HSE06 gives TaSb3O8 in #7 a theoretical band gap of 3.49 eV. HSE06 predicts that Ba2YInSe5 in #36 has a theoretical band gap of 2.07 eV. When it is measured, the band gap is 2.31 eV (powder, diffuse reflectance). r2SCANh predicts that AgCuHgGeTe4 in #82 has a theoretical band gap of 0.27 eV. HSE06 gives CsEr6CI12 in R-3 (remark: 4f levels left out) a theoretical band gap of 0.99 eV. HSEsol gives InSbTe3 in #160 a theoretical band gap of 0.72 eV. HSE06 predicts that monoclinic nitrogen tetroxide has a theoretical band gap of 4.20 eV. HSE06 gives Na2MgTe2 in #72 a theoretical band gap of 2.96 eV. an optimally tuned hybrid with spin-orbit coupling predicts that RbMgAlF6 in #74 has a theoretical band gap of 12.73 eV. r2SCAN predicts that silicon dioxide in #122 has a theoretical band gap of 6.55 eV. As measured, SiO2 (amorphous, fused silica) has a band gap of 9.0 eV (298 K). DD-r2SCANH with spin-orbit coupling gives Hg2ZnS3 in #36 a theoretical band gap of 1.36 eV. r2SCAN+rVV10 gives La4Ge2I3 in P-3m1 a theoretical band gap of 0.00 eV. r2SCAN gives M′-type samarium tantalate (remark: 4f levels left out) a theoretical band gap of 4.53 eV. Experimentally, SmTaO4 (C2/c) has an optical gap of 3.68 eV (diffuse reflectance). HSE06 gives Mg3MnTe4 in #215 a theoretical band gap of 3.14 eV. HSE06 gives indium disilicate in #12 a theoretical band gap of 4.72 eV. r2SCANh predicts that BaErAgS3 in C2/m (remark: 4f levels left out) has a theoretical band gap of 1.84 eV. HSE06 gives BaMo2O4(AsO4)2 in #14 a theoretical band gap of 4.43 eV. HSE06 gives tetragonal copper(II) chromite in #141 a theoretical band gap of 2.23 eV. HSE06 gives LuBiS3 in R3c a theoretical band gap of 2.66 eV. HSE06 gives Al2SnTe in I-42d a theoretical band gap of 1.65 eV. r2SCAN predicts that gallium orthophosphate in #82 has a theoretical band gap of 5.52 eV. Experimentally, GaPO4 (P3121) has a band gap of 7.1 eV. HSE06 gives SrZnOTe in #186 a theoretical band gap of 2.89 eV. r2SCAN predicts that Yb3Pd4Ge4 in Immm has a theoretical band gap of 0.00 eV. HSE06 with spin-orbit coupling gives alpha-tin(II) sulfide a theoretical band gap of 1.16 eV. Measurements on it find a band gap of 1.1 eV (orthorhombic, approximate). vdW-DF3-opt2 predicts that InGeSe in #166 has a theoretical band gap of 0.00 eV.